HSE06 run on Cd6SeS2Te3 in P31m, no. 157 finished: computed direct band gap = 1.003 eV
PBE run on BiSb3Sn4O14 in R-3m, no. 166 finished: cell parameter a = 7.537 Å, c-axis lattice parameter = 18.46 Å, theoretical density = 6.982 g/cc, average nearest-neighbor distance ⟨dNN⟩ = 2.144 Å
mBJ run on MgAl2HfO6 in P4/mmm, no. 123, pressure: 6 GPa finished: directional harmonic mean hole mass ⟨1/mh*⟩⁻¹ = 1.874 m0
r2SCAN run on CuSnP2 in I-42d finished: DOS within ~0.2 eV of EF = 0.515 states/eV per atom
r2SCAN run on ordered Sn0.5Ge0.5 in P63mc, no. 186 finished: arithmetic mean of the Voigt and Reuss shear moduli = 34.57 GPa, polycrystalline Young's modulus (Hill) = 85.84 GPa, ΔE relative to Pmma = -24.84 meV/atom, Voigt-Reuss-Hill Poisson ratio ν_VRH = 0.241, HV (empirical estimate) = 5.220 GPa, polycrystalline longitudinal sound velocity = 4.287 km/s
PBEsol run on GeBiSbTe4, sheet, +2% uniaxial strain in its plane, at right angles to a shortest lattice vector (remark: doubtful) finished: EA = 5.10 eV
PBEsol run on AuAsP2Se7 in C2, no. 5 finished: average Se-site bond length (first coordination sphere) = 2.242 Å
PBEsol run on Mg2ZnO3 in I4/mmm finished: computed band-gap energy = 2.33 eV
HSE06 run on cadmium chloride (CdCl2) in Ibam, no. 72 finished: computed band-gap energy = 4.48 eV [lab value: CdCl2 (phase not stated): band gap 6.7 eV (35 K, approximate, onset of interband transition above exciton peak, reflectance)]
GFN1-xTB (tight binding) run on Ge5C3 in P-43m, no. 215 finished: HV (empirical estimate) = 10.14 GPa, polycrystalline longitudinal sound velocity = 6.231 km/s, S-wave velocity of the polycrystalline material = 3.522 km/s, Debye temperature (elastic) = 469.7 K
PBE run on PbTa3C2Ge2 in Cmm2, no. 35 finished: formation energy from the elements = 0.48 eV/atom
HSE06@PBE run on Ba2PbSnF8 in P4mm, no. 99 finished: computed band-gap energy = 4.43 eV
r2SCAN run on HfCrCSi in R3m, no. 160, pressure: 6 GPa finished: DOS within ~0.2 eV of EF = 0.444 states/eV per atom, average vF = 2.439 10⁵ m/s
LDA run on Cd2VAsO7 in C2/m, no. 12 (remark: doubtful: the k-points may have missed a band edge, or a crossing of bands) finished: directional harmonic mean hole mass ⟨1/mh*⟩⁻¹ = 1.819 m0
PBEsol run on MnInAl in Fmmm, no. 69, (010) biaxial strain, ε = -0.8% finished: DOS within ~0.2 eV of EF = 0.591 states/eV per atom, spin polarization near the Fermi level = -18.53 %, max. atomic spin moment ms = 1.616 Bohr magnetons, E(ε) − E(0) = 1.112 meV/atom, ⟨σ∥⟩ (tension positive) = -1.219 GPa
PBEsol run on NbHfP in Pnma, no. 62 finished: DOS within ~0.4 eV of EF = 0.542 states/eV per atom
PBE run on Mg2Mn2N in P4/mmm, no. 123, uniaxial strain ∥ [100]: +1.5%, transverse dimensions constant (remark: not the ground state) finished: magnetization M = 0.90 μB per atom
Tersoff (force field) run on ordered Si0.5Ge0.5 in Imm2, no. 44, (100) biaxial strain, ε = -1.5% (remark: without LO-TO splitting) finished: highest Γ-point phonon frequency = 537 cm⁻¹ [lab value: Si0.5Ge0.5 (diamond-type random alloy, Fd-3m): highest zone-centre phonon 490 cm⁻¹ (film, 300 K, Raman scattering)]
PBE run on NaLiTa2O6 in R3, no. 146, -1.5% [11-20] uniaxial strain finished: E(ε) − E(0) = 1.673 meV/atom, uniaxial normal stress (compression negative) = -2.816 GPa
PBE run on Ni3Ag in Cmmm, no. 65 (remark: without LO-TO splitting) finished: highest Γ-point phonon frequency = 301 cm⁻¹
rev-vdW-DF2 run on Ge2BiSbTe5 in R3m, no. 160 finished: formation energy from the elements = -0.12 eV/atom
MACE-MPA-0 (machine-learned potential) run on IrRuSi2 in Pmn21, no. 31 (remark: without LO-TO splitting) finished: highest Γ-point phonon frequency = 422 cm⁻¹
r2SCAN run on Ag2ThN2 in P-3, no. 147, pressure: 6 GPa finished: directional harmonic mean hole mass ⟨1/mh*⟩⁻¹ = 1.067 m0
PBEsol run on Ti3Ta2NbC6 in P3m1, no. 156, (0001)-plane biaxial strain: +2.4%, cell clamped out of plane finished: average nearest-neighbor distance ⟨dNN⟩ = 2.216 Å, smallest first-neighbour distance of niobium = 2.233 Å, distance from niobium to the furthest atom in its first coordination sphere = 2.238 Å